DFT results

B1 scandium nitride, (001)-oriented surface, 4.5 Å thin film by GGA-PBE -> calculated min. direct gap 0.494 eV [lab value: bulk ScN (rock-salt, Fm-3m): smallest direct gap = 2.1 eV]
Ga$_{2}$RbCsS$_{4}$ (C2), (100)-oriented surface, 17.7 Å thin film by HSE06@PBE -> calculated min. direct gap 3.610 eV
Cd2SSe (P3m1), (11-20) surface, 6.3 Å film by HSE06@PBE -> calculated min. direct gap 2.739 eV
CdS, (11-20) film, about 8 Å thick by HSE03 -> calculated min. direct gap 2.624 eV
SnSi$_{2}$Ge$_{3}$ (I-4m2), (100)-oriented surface, 4.1 Å film with H-terminated surfaces by HSE06@PBE -> calculated min. direct gap 2.089 eV
zinc-blende GaN (F-43m), (110) surface, 11.2 Å film by HSE06@PBE -> calculated min. direct gap 2.611 eV [lab value: bulk GaN (cubic, F-43m): band gap = 3.3 eV]
α-quartz silica by HSE06@PBE -> calculated min. direct gap 7.971 eV [lab value: SiO2 (P42/mnm): optical gap = 8.75 eV (single crystal, 290 K, optical absorption threshold)]
MoWS$_{3}$Se (Pm), isolated sheet, thickness 1 layer by LAK -> calculated min. direct gap 1.846 eV
Ge$_{2}$SSe (Pmc2$_{1}$) by PBE0@PBE -> calculated min. direct gap 2.405 eV [lab value: Ge2SSe (alloy, Pnma): smallest direct gap = 1.38 eV (polarised absorption and photoreflectance)]
ZnTe (zinc telluride) (F-43m), (110)-oriented surface, 10.9 Å thin film by HSE06@PBE -> calculated min. direct gap 2.394 eV [lab value: bulk ZnTe (F-43m): band gap = 2.26 eV (298 K)]
B3 aluminum antimonide by HSE06@PBE -> calculated min. direct gap 2.135 eV [lab value: smallest direct gap = 2.3 eV]
Zn$_{4}$MgS$_{5}$ (R3m), (11-20)-oriented surface, 7.8 Å thin film by DFT-LDA -> calculated min. direct gap 2.819 eV
Sn3SSe5 (P31m), sheet, 1 layer by PBE0@PBE -> calculated min. direct gap 2.680 eV [lab value: bulk Sn3SSe5 (alloy, P-3m1): optical gap = 1.41 eV (300 K, piezoreflectance)]
Zn$_{3}$Be$_{3}$S$_{4}$Se$_{2}$ (Cm) by HSE06@PBE -> calculated min. direct gap 3.955 eV
RbCsSiBrI$_{5}$ (Imm2), (010)-oriented surface, 11.9 Å thin film by HSE06@PBE -> calculated min. direct gap 1.127 eV
AlInO$_{3}$ (R3m), (11-20)-oriented surface, 11.4 Å thin film by HSE06@PBE -> calculated min. direct gap 3.261 eV
BC8 silicon, (110)-oriented surface, 7.1 Å film with H-terminated surfaces by RPBE -> calculated min. direct gap 1.153 eV [lab value: bulk Si (BC8, Ia-3): band gap = 0.03 eV (direct)]
cubic aluminum arsenide, (110)-oriented surface, 4.0 Å thin film by r2SCAN meta-GGA -> calculated min. direct gap 2.586 eV [lab value: bulk AlAs (F-43m): smallest direct gap = 3.13 eV (Gamma-Gamma)]
PtK$_{2}$S$_{2}$ (Immm) by LAK -> calculated min. direct gap 2.460 eV
GeSiN$_{2}$O (P2$_{1}$) by HSE06@PBE -> calculated min. direct gap 5.400 eV
ZnMgO$_{2}$ (Cm) by DFT-LDA -> calculated min. direct gap 2.073 eV [lab value: ZnMgO2 (alloy, P63mc): band gap = 4.5 eV (film)]
Al$_{2}$InP$_{3}$ (Cmc2$_{1}$), (100)-oriented surface, 17.9 Å thin film by HSE06@PBE -> calculated min. direct gap 2.785 eV
Ga2TeSe (P3m1), sheet, 2 layers by DFT-LDA -> calculated min. direct gap 0.932 eV [lab value: GaTe0.5Se0.5 (alloy, monoclinic, C2/m): band gap = 1.8 eV (nanostructure, photoluminescence)]
SnPbSTe (R3m), (11-20)-oriented surface, 4.4 Å thin film by GGA-PBE -> calculated min. direct gap 1.440 eV